DFT results

[DFT (PBEsol)] rhombohedral Sc2Cu3In2 in R-3m (remark: without LO-TO splitting): highest optical phonon frequency at Γ = 238 cm^-1
[r2SCAN meta-GGA] orthorhombic Hf3CN2 in Immm, on the lattice of Hf3BN2 (remark: without LO-TO splitting): highest optical phonon frequency at Γ = 590 cm^-1
[DFT (PBEsol)] tetragonal IrIn6 in P4/mmm, +3% biaxial strain in the (110) plane, other dimensions held (remark: without LO-TO splitting): highest optical phonon frequency at Γ = 146 cm^-1
[DFT (PBEsol)] tetragonal VAgAl2 in P4/mmm (remark: without LO-TO splitting): highest optical phonon frequency at Γ = 335 cm^-1
[HSE06 hybrid DFT] LaPdGa3 in I4mm (remark: without LO-TO splitting): highest optical phonon frequency at Γ = 216 cm^-1
[rVV10] trigonal SnIn4S7 in P-3m1, on the lattice of SnIn4Se7 (remark: without LO-TO splitting): highest optical phonon frequency at Γ = 235 cm^-1
[DFT (PBEsol)] rhombohedral Y2In2GaN5 in R-3m (remark: without LO-TO splitting): highest optical phonon frequency at Γ = 577 cm^-1
[DFT (PBEsol)] orthorhombic LaIrRh in Imma (remark: without LO-TO splitting): highest optical phonon frequency at Γ = 228 cm^-1
[DFT (PBEsol)] Zn2HgAsI3 in Pm, +1.6% biaxial strain in the (010) plane (remark: without LO-TO splitting): highest optical phonon frequency at Γ = 253 cm^-1
[DFT (PBEsol)] TiCoSi in P-62m, +2.4% uniaxial strain along [11-20] (remark: without LO-TO splitting): highest optical phonon frequency at Γ = 445 cm^-1
[DFT (PBEsol)] rhombohedral In2GaAlAs4 in R3m (remark: without LO-TO splitting): highest optical phonon frequency at Γ = 355 cm^-1
[SevenNet-l3i5 (machine-learned potential)] TaNbNi in Fmmm (remark: without LO-TO splitting): highest optical phonon frequency at Γ = 322 cm^-1
[DFT (PBEsol)] tetragonal CsSnBr3 in I4/mcm (remark: without LO-TO splitting): highest optical phonon frequency at Γ = 151 cm^-1
[r2SCAN meta-GGA] monoclinic YScAg4 in C2/m, +1% biaxial strain in the (010) plane (remark: without LO-TO splitting): highest optical phonon frequency at Γ = 216 cm^-1
[r2SCAN meta-GGA] tetragonal Fe5NiGa2 in I4/mmm, -3% biaxial strain in the (100) plane (remark: without LO-TO splitting): highest optical phonon frequency at Γ = 346 cm^-1
[r2SCAN meta-GGA] tetragonal AlP in P4_2/mnm, +3% biaxial strain in the (100) plane (remark: without LO-TO splitting): highest optical phonon frequency at Γ = 439 cm^-1
[r²SCAN+D4] tetragonal NaBaSF in P4/nmm (remark: without LO-TO splitting): highest optical phonon frequency at Γ = 324 cm^-1
[HSE06 hybrid DFT] tetragonal Ba2P in I4/mmm (remark: without LO-TO splitting): highest optical phonon frequency at Γ = 221 cm^-1
[MACE-MPA-0 (machine-learned potential)] tetragonal Pb4CdTe5 in I4/mmm (remark: without LO-TO splitting): highest optical phonon frequency at Γ = 129 cm^-1
[MACE-MPA-0+D3(BJ) (machine-learned potential)] monoclinic SOCl2 in P2_1/m, at 4 GPa (remark: without LO-TO splitting): highest optical phonon frequency at Γ = 1200 cm^-1
[SevenNet-0 (machine-learned potential)] rhombohedral Ba2ScBiO6 in R-3, +1% biaxial strain in the (0001) plane (remark: without LO-TO splitting): highest optical phonon frequency at Γ = 626 cm^-1
[r2SCAN meta-GGA] Zr2CoAs4 in P-4m2 (remark: without LO-TO splitting): highest optical phonon frequency at Γ = 341 cm^-1
[r2SCAN meta-GGA] monoclinic CaLaZnTaO6 in Cm (remark: without LO-TO splitting): highest optical phonon frequency at Γ = 789 cm^-1
[DFT (PBEsol)] InAu5Al in P4/mmm (remark: without LO-TO splitting): highest optical phonon frequency at Γ = 299 cm^-1
[r2SCAN meta-GGA] cubic Sc2TiAl in Fm-3m (remark: doubtful; without LO-TO splitting): highest optical phonon frequency at Γ = 271 cm^-1
[PET-OMAD-S (machine-learned potential)] trigonal Y3PdZn2 in P-3m1 (remark: without LO-TO splitting): highest optical phonon frequency at Γ = 168 cm^-1
[PET-OMat-S (machine-learned potential)] hexagonal BaAu2 in P6/mmm, on the lattice of BaCu2 (remark: without LO-TO splitting): highest optical phonon frequency at Γ = 206 cm^-1
[DFT (PBEsol)] BiSbO4 in I41/a, on the lattice of BiVO4 (remark: without LO-TO splitting): highest optical phonon frequency at Γ = 731 cm^-1 [experimental value: unstrained BiSbO4 (C2/c): highest zone-centre phonon = 783 cm⁻¹ (powder, Raman)]
[r²SCAN+D3(BJ)] trigonal NbTiS3Te in P3m1 (remark: without LO-TO splitting): highest optical phonon frequency at Γ = 401 cm^-1
[MACE-MPA-0 (machine-learned potential)] LaNi3Si in P4mm (remark: without LO-TO splitting): highest optical phonon frequency at Γ = 355 cm^-1
[DFT (PBEsol)] Ta4VC2N3 in P3m1 (remark: without LO-TO splitting): highest optical phonon frequency at Γ = 698 cm^-1
[r2SCAN meta-GGA] triclinic Rb3ZnF6 in P-1 (remark: without LO-TO splitting): highest optical phonon frequency at Γ = 447 cm^-1